Computed values

At the GGA-PBE level, AuRbC₂N₂ (R-3) (under biaxial strain of +1.6% in the (0001) plane) shows a mean atomic volume of 27.8 Å3/atom. Experimentally, unstrained AuRbC2N2 (C2/c) has a volume of 22.07 Å³/atom (diffraction).

At the PBEsol+D3(BJ)-ATM level, In₂PN (P-4m2) (remark: without LO-TO splitting) shows a highest optical phonon frequency at Γ of 444 cm⁻¹.

At the MACE-MPA-0 (machine-learned potential) level, ZrMg₂O₄ (Imma) (ε_[010] = +3%, uniaxial) shows an energy relative to the unstrained structure of 7.191 meV atom⁻¹ and a tension-positive uniaxial stress of 6.194 GPa.

According to RPBE, Hf2WSiO8 (I-4m2) (remark: doubtful) has an electronic DOS in a window of about ±0.4 eV centered on the Fermi energy of 0.442 states/eV per atom.

According to DFT-LDA, MoWSe₂Te₂ (P-6m2) (remark: doubtful) has an orientationally averaged effective hole mass (harmonic average) of 0.920 m₀.

At the PBE+D3 level, BeS₂ (Cccm) (under biaxial strain of +1.5% in the (001) plane) shows an electron band mass of 0.29 m₀.

At the GGA-PBE level, PdCrO2 (C2/m) (-1.5% biaxial strain in the (001) plane) shows an a of 4.926 angstrom, a b of 2.932 angstrom, a lattice constant c of 6.360 angstrom, a density ρ of 7.106 g/cc, an average nearest-neighbor distance ⟨d_NN⟩ of 1.985 angstrom and a minimum first-shell distance around Pd of 2.030 angstrom.

According to revPBE, HfO₂ (hafnium oxide) (P4₂/nmc) has a mean atomic volume of 11.6 Å3/atom. In the lab, HfO2 (P21/c) shows a volume of 11.53 Å³/atom (diffraction).

At the GGA-PBEsol level, hexagonal close-packed lanthanum (ε_[11-20] = -1.2%, uniaxial) shows an a of 3.647 angstrom, a lattice constant c of 5.988 angstrom, a density ρ of 6.729 g/cc and an average transverse strain of 0.315 %. In the lab, unstrained La (hexagonal close-packed, P63/mmc) shows a density of 6.17 g/cm³ (293 K).

According to rVV10, ScLu₃N (Pm-3m) (at a pressure of 1.5 GPa) has an electronic DOS in a window of about ±0.2 eV centered on the Fermi energy of 1.206 states/eV per atom.

At the r²SCAN level, Ti₂NbHfO₈ (Pmmm) (under biaxial strain of -1.2% in the (001) plane) shows an a of 3.026 angstrom, a b of 6.540 angstrom, a lattice constant c of 6.749 angstrom, a density ρ of 6.155 g/cc, an average nearest-neighbor distance ⟨d_NN⟩ of 1.983 angstrom and a minimum first-shell distance around O of 1.934 angstrom.

At the PBE+D3(BJ) level, Ga₄TeSe₂S (P3m1) (remark: doubtful) shows a density ρ of 4.935 g/cc.

According to r²SCAN, Zn₂SSe (P-4m2) (remark: doubtful: it includes the strain energy of another functional's geometry) has a ΔE_f of -0.91 eV atom⁻¹.

According to GGA-PBEsol, Ga₂CS (P3m1) has a bulk elastic modulus of 90 GPa.

At the DFT-LDA level, ZnAg (P-6m2) shows an electronic DOS in a window of about ±0.2 eV centered on the Fermi energy of 0.296 states/eV per atom, an average electron speed at the Fermi level of 11.50 10⁵ m/s, a ΔE relative to the CsCl-type structure of 13.18 meV atom⁻¹, a G_VRH of 37.86 GPa, an aggregate Young's modulus Y (VRH) of 103.0 GPa and a polycrystalline Poisson's ratio ν (Hill average) of 0.360.

At the GGA-PBEsol level, RbAlO₂ (rubidium aluminate) (Fd-3m) shows a mean atomic volume of 16.3 Å3/atom. Measurements on it find a volume of 15.47 Å³/atom (diffraction).

According to optB88-vdW, rutile-type zirconia (P4₂/mnm) (remark: doubtful: it includes the strain energy of another functional's geometry) has a ΔE_f of -3.74 eV atom⁻¹. Measurements on ZrO2 (monoclinic, P21/c) find a formation enthalpy of -1100.6 kJ/mol (298 K).

At the rev-vdW-DF2 level, ZnO (P4/mmm) (-2% biaxial strain in the (001) plane) (remark: doubtful) shows a mean atomic volume of 13.8 Å3/atom. As measured, unstrained ZnO (P63mc) has a volume of 11.90 Å³/atom (293 K, diffraction).

According to revPBE, AlGaIn₂P₄ (Cm) (remark: doubtful: it includes the strain energy of another functional's geometry) has a ΔE_f of -0.34 eV atom⁻¹.

According to GGA-PBE, InGa3N2As2 (Pm) (+1% uniaxial strain along [010], other dimensions held) has an electronic DOS in a window of about ±0.2 eV centered on the Fermi energy of 0.128 states/eV per atom, an energy relative to the unstrained structure of 0.711 meV atom⁻¹ and a tension-positive uniaxial stress of 1.269 GPa.

According to GGA-PBE, TlScGe (F-43m) has a wavenumber of the lowest-lying optical phonon at the Brillouin zone centre (negative if imaginary) of 91.57 cm⁻¹.

According to GGA-PBE, SnCuMg₆ (Amm2) (under biaxial strain of +1% in the (001) plane) has an a of 5.011 angstrom, a b of 6.236 angstrom, a lattice constant c of 11.01 angstrom, a density ρ of 3.168 g/cc, an average nearest-neighbor distance ⟨d_NN⟩ of 2.943 angstrom and a minimum first-shell distance around Cu of 2.794 angstrom.

According to GGA-PBEsol, Nb2O5 (Pmm2) has a calculated band-gap energy of 1.36 eV. As measured, Nb2O5 (phase not stated) has a band gap of 3.4 eV (approximate).

At the r²SCAN level, zircon-type lanthanum phosphate shows a wavenumber of the lowest-lying optical phonon at the Brillouin zone centre (negative if imaginary) of 105.7 cm⁻¹.

At the GGA-PBEsol level, TiSi₃O₈ (P3m1) (under biaxial strain of +3% in the (10-10) plane) (remark: doubtful) shows an electron band mass of 5.12 m₀.

According to r²SCAN, GaInAsSb (P3m1) (under biaxial strain of -0.5% in the (0001) plane) has an electronic DOS in a window of about ±0.2 eV centered on the Fermi energy of 0.090 states/eV per atom.

According to optB88-vdW, a free-standing 2D crystal of GeBi₂Te₄ (ε_biax = +1% in plane) (remark: doubtful) has an electron affinity (EA) of 4.67 eV.

According to r2SCAN+rVV10, PbSiP2 (P3m1) has a mean atomic volume of 26.0 Å3/atom.

At the MEAM (force field) level, NiPd (P-6m2) (+1.5% biaxial strain parallel to (10-10), zero out-of-plane strain) shows an energy relative to the unstrained structure of 7.248 meV atom⁻¹ and a half-trace of the in-plane stress tensor (compression negative) of 5.609 GPa.

At the GGA-PBE level, Zn₈Se₂Te₃S₃ (Pm) shows an a of 7.092 angstrom, a b of 4.107 angstrom, a lattice constant c of 13.60 angstrom, a density ρ of 4.943 g/cc, an average nearest-neighbor distance ⟨d_NN⟩ of 2.458 angstrom and a β (conventional cell) of 100.2 degrees.

According to GW (G0W0 from PBE), cubic strontium titanate (Pm-3m) has a calculated band-gap energy of 3.40 eV. Experiment gives it a band gap of 3.3 eV (perovskite).

At the MACE-MPA-0 (machine-learned potential) level, VWO₄ (P2/c) shows a wavenumber of the lowest-lying optical phonon at the Brillouin zone centre (negative if imaginary) of -93.92 cm⁻¹.